DFT results

* alpha′-Ag3In (Pm-3m): r2SCAN volume per atom 18.3 Å3/atom [experimental value: volume 17.79 Å³/atom (diffraction)]
* triclinic gadolinium hafnium niobium oxide GdHf6NbO16 (P1): r2SCAN modulus of elasticity in shear 69 GPa, tensile modulus 182 GPa
* Sn2SbTe (P4/nmm): r2SCAN+rVV10 volume per atom 29.8 Å3/atom
* orthorhombic RbSnBr2Cl (Pnma): HSE06 calculated bandgap energy 1.78 eV